Within HSE06+D3(BJ), C$_{12}$H$_{24}$N$_{2}$S$_{2}$ (P-1, No. 2) (P = 3 GPa) (remark: doubtful: the cell isn't fully relaxed) is found to have a calculated band gap of 2.85 eV. N$_{4}$Sc$_{3}$Zr$_{2}$ (R-3m, No. 166) was studied in DFT (PBEsol), where its lowest zone-centre optic mode frequency (negative when imaginary) equals 84.46 cm⁻¹. Cu2GeS3 (Imm2) (at 2.5 GPa) was studied in PET-OMAD-S (machine-learned potential), where its volume equals 17.4 Å3/atom. Within SG4, Br$_{2}$H$_{4}$O$_{2}$Pb (C2/m, No. 12) is found to have a lowest zone-centre optic mode frequency (negative when imaginary) of 11.03 cm⁻¹. Within PET-OMat-S (machine-learned potential), CaGeO$_{7}$SiZr (P1, No. 1) ((001) plane strained biaxially by -2.4%) is found to have a strain energy of 10.09 meV/atom and an average in-plane normal stress (+ tensile, − compressive) of -5.129 GPa. Within HSE06 hybrid DFT, AsBiCa$_{2}$OSr$_{2}$ (I4mm, No. 107) is found to have a calculated band gap of 1.55 eV. Within rMS-RPBEl, Ga$_{3}$Ru$_{7}$ (C2/m, No. 12) (remark: doubtful: it includes the strain energy of another functional's geometry) is found to have a heat of formation of -0.02 eV per atom. Within DFT (PBEsol), Ag$_{2}$AuSn$_{4}$ (C2/m, No. 12) ((001) plane strained biaxially by +1.5%) is found to have a mean density of states in a window of roughly ±0.2 eV centred on E$_{F}$ of 0.405 states/eV per atom, a strain energy of 3.254 meV/atom and an average in-plane normal stress (+ tensile, − compressive) of 1.414 GPa. Within HSE06+D3, BiF3 (Cmcm) (remark: doubtful: two programs disagree under rev-vdW-DF2) is found to have a volume of 13.7 Å3/atom. As measured, BiF3 (Fm-3m) has a volume of 12.10 Å³/atom (295 K, diffraction). HfPtO4 (Cmmm) (started as Cmmm) was studied in HSE06+D3, where its volume equals 11.5 Å3/atom. Within PET-OMat-S (machine-learned potential), AuNiSb$_{4}$ (P4/mmm, No. 123) is found to have a heat of formation of 0.02 eV per atom. AlNiPdSiSr (Pma2, No. 28) was studied in MACE-MPA-0 (machine-learned potential), where its volume equals 18.3 Å3/atom. GdPdSn (P-62m, No. 189) was studied in HSE06 hybrid DFT, where its calculated band gap equals 0.00 eV. Within r2SCAN meta-GGA, alpha-PbO2-type SnO2 (Pbcn) (-1.5% biaxial strain in the (100) plane) is found to have a unit-cell parameter a of 4.822 Å, a lattice constant b of 5.667 Å, a c-axis length of 5.169 Å, a crystallographic density D$_{x}$ of 7.087 g/cm3, a ⟨d$_{NN}$⟩ of 2.029 Å and a shortest center-to-vertex distance in the Sn coordination polyhedron of 2.029 Å. Measurements on SnO2 (Pbcn) find a = 4.714, b = 5.727, c = 5.214 Å (powder, X-ray diffraction, on the paper's own axes). Measurements on unstrained SnO2 (cassiterite (rutile type), P42/mnm) find a density of 6.8 g/cm³. Within DFT (PBEsol), AgAu$_{3}$Cr$_{2}$Pt$_{2}$ (Fmmm, No. 69) is found to have a calculated band gap of 0.00 eV. Within r2SCAN meta-GGA, SnCu2SeS2 (C2/m) (remark: doubtful: it relaxed to a cell whose proportions differ from the given one's by over 8%) is found to have a mean density of states in a window of roughly ±0.4 eV centred on E$_{F}$ of 0.452 states/eV per atom. MgZn3STe3 (Amm2) (+2% uniaxial strain along [100]) was studied in DFT (PBEsol), where its hole effective mass (harmonic mean over directions) equals 0.298 m0, its strain energy equals 1.717 meV/atom and its uniaxial stress σ (positive in tension) equals 1.063 GPa. CdTe$_{2}$Zn (R3m, No. 160) ((0001) plane strained biaxially by -3%) was studied in DFT (PBEsol), where its unit-cell parameter a equals 4.289 Å, its c-axis length equals 22.28 Å, its crystallographic density D$_{x}$ equals 6.077 g/cm3, its ⟨d$_{NN}$⟩ equals 2.647 Å, its shortest center-to-vertex distance in the Cd coordination polyhedron equals 2.740 Å and its maximum distance from Cd to its first-shell neighbors equals 2.773 Å. Within MACE-MPA-0 (machine-learned potential), BaCa$_{2}$O$_{8}$SiSnZn (P3, No. 143) is found to have a heat of formation of -2.52 eV per atom. Within TM, GdNSc$_{2}$Zn (P4/mmm, No. 123) (P = 10 GPa) is found to have a mean density of states in a window of roughly ±0.2 eV centred on E$_{F}$ of 0.695 states/eV per atom, a spin polarization near E$_{F}$ of -26.76 % and a highest spin moment of any atom of 6.849 Bohr magnetons. Within BEEF-vdW, GePZr$_{3}$ (P-1, No. 2) (remark: doubtful: it includes the strain energy of another functional's geometry) is found to have a heat of formation of -0.83 eV per atom. GeIr$_{2}$Zn (Fm-3m, No. 225) was studied in vdW-DF2 (remark: without LO-TO splitting), where its highest Γ-point phonon frequency equals 175 cm⁻¹. Ni$_{3}$Ti$_{5}$ (Im-3m, No. 229) was studied in DFT (PBEsol), where its volume equals 13.7 Å3/atom. HgPb$_{3}$Te$_{4}$ (R-3m, No. 166) was studied in HSE12, where its calculated band gap equals 0.50 eV.